When cubic TiGeO4 (F-43m) (using the SiGeO4 cell parameters) is calculated with DFT (r2SCAN) (remark: without LO-TO splitting), the highest phonon wavenumber at q = 0 (without LO–TO splitting) is 1360 cm-1. When trigonal Sn3Se2Te (P-3m1) (under biaxial strain of +1.5% in the (0001) plane) is calculated with DFT (PBE) (remark: without LO-TO splitting), the highest phonon wavenumber at q = 0 (without LO–TO splitting) is 143 cm-1. We ran PET-OMat-S (machine-learned potential) on Sc2HfNbAg4 (Pmm2) (remark: without LO-TO splitting) and found that its highest phonon wavenumber at q = 0 (without LO–TO splitting) is 202 cm-1. We ran DFT (r2SCAN) on sulvanite-type Cu3TaSe4 (under uniaxial strain of +2.4% in the [111] direction) (remark: without LO-TO splitting) and found that its highest phonon wavenumber at q = 0 (without LO–TO splitting) is 279 cm-1. When tetragonal AgZn2InS4 (I-42m) is calculated with SevenNet-0 (machine-learned potential) (remark: without LO-TO splitting), the highest phonon wavenumber at q = 0 (without LO–TO splitting) is 293 cm-1. We ran DFT (PBE) on NiAs2 (Fm-3m) (+0.5% uniaxial strain along [110]) (remark: without LO-TO splitting) and found that its highest phonon wavenumber at q = 0 (without LO–TO splitting) is 168 cm-1. We ran DFT (PBEsol) on a 2D form of MoS2 (uniaxial strain of +3% parallel to the shortest primitive vector, no Poisson relaxation) (remark: without LO-TO splitting) and found that its highest phonon wavenumber at q = 0 (without LO–TO splitting) is 467 cm-1. When MgCdZn2Se4 (Pm) is calculated with PET-MAD-S 1.6+D3(BJ) (machine-learned potential) (remark: without LO-TO splitting), the highest phonon wavenumber at q = 0 (without LO–TO splitting) is 310 cm-1. When unstrained GaAs (F-43m) is measured, the highest zone-centre phonon is 269 cm⁻¹ (far-infrared ellipsometry). We ran DFT (r2SCAN) on zinc-blende GaAs (F-43m) (-3% biaxial strain in the (001) plane) (remark: without LO-TO splitting) and found that its highest phonon wavenumber at q = 0 (without LO–TO splitting) is 281 cm-1. We ran Stillinger-Weber (force field) on a 2D form of MoSeTe (both in-plane lattice constants changed by +2%) (remark: without LO-TO splitting) and found that its highest phonon wavenumber at q = 0 (without LO–TO splitting) is 379 cm-1. We ran DFT (PBEsol) on hexagonal LaTiAl4 (P6/mmm) (under uniaxial strain of +4.5% in the [11-20] direction) (remark: without LO-TO splitting) and found that its highest phonon wavenumber at q = 0 (without LO–TO splitting) is 364 cm-1. When monoclinic Cr2WMoN4 (Cm) is calculated with PET-OMat-S (machine-learned potential) (remark: without LO-TO splitting), the highest phonon wavenumber at q = 0 (without LO–TO splitting) is 654 cm-1. We ran SevenNet-l3i5 (machine-learned potential) on KLiNbCl6 (F-43m) (remark: without LO-TO splitting) and found that its highest phonon wavenumber at q = 0 (without LO–TO splitting) is 331 cm-1. We ran PBE+D3(BJ) on ZrPtS4 (P2/m) (remark: without LO-TO splitting) and found that its highest phonon wavenumber at q = 0 (without LO–TO splitting) is 341 cm-1. We ran SevenNet-l3i5+D3(BJ) (machine-learned potential) on rhombohedral ordered AlP0.5Sb0.5 (R3m) (at 8 GPa) (remark: without LO-TO splitting) and found that its highest phonon wavenumber at q = 0 (without LO–TO splitting) is 467 cm-1. When monoclinic Hg2ZnSSe2 (Cm) is calculated with Stillinger-Weber (force field) (remark: without LO-TO splitting), the highest phonon wavenumber at q = 0 (without LO–TO splitting) is 404 cm-1. When rhombohedral ordered Ca3P0.5As1.5 (R-3m) is calculated with DFT (PBEsol) (remark: without LO-TO splitting), the highest phonon wavenumber at q = 0 (without LO–TO splitting) is 266 cm-1. We ran DFT (PBEsol) on a 2D form of InBiSTe2 (remark: without LO-TO splitting) and found that its highest phonon wavenumber at q = 0 (without LO–TO splitting) is 225 cm-1. We ran DFT (PBE) on cubic ordered MgSe0.75S0.25 (Pm-3m) ([001], [110] shear strain component = +3.6%) (remark: without LO-TO splitting) and found that its highest phonon wavenumber at q = 0 (without LO–TO splitting) is 229 cm-1. When rhombohedral ordered CdS0.5Se0.5 (R3m) is calculated with DFT (PBEsol) (remark: without LO-TO splitting), the highest phonon wavenumber at q = 0 (without LO–TO splitting) is 264 cm-1. We ran DFT (PBEsol) on cubic WS3 (Pm-3m) (under biaxial strain of -1.2% in the (111) plane) (remark: without LO-TO splitting) and found that its highest phonon wavenumber at q = 0 (without LO–TO splitting) is 400 cm-1. We ran PET-OMAD-S (machine-learned potential) on tetragonal TaAg (P4/nmm) (using the ZrAg cell parameters) (remark: without LO-TO splitting) and found that its highest phonon wavenumber at q = 0 (without LO–TO splitting) is 138 cm-1. We ran GFN1-xTB (tight binding) on orthorhombic TaMo3S8 (Pmm2) (remark: doubtful: it relaxed to a cell whose proportions differ from the given one's by over 8%; without LO-TO splitting) and found that its highest phonon wavenumber at q = 0 (without LO–TO splitting) is 408 cm-1. Measurements on unstrained LuH2 (Fm-3m) find a highest zone-centre phonon of 1200 cm⁻¹ (powder, Raman spectroscopy). When cubic LuH2 (under biaxial strain of +1.5% in the (110) plane) is calculated with PET-OMAD-S (machine-learned potential) (remark: without LO-TO splitting), the highest phonon wavenumber at q = 0 (without LO–TO splitting) is 1245 cm-1.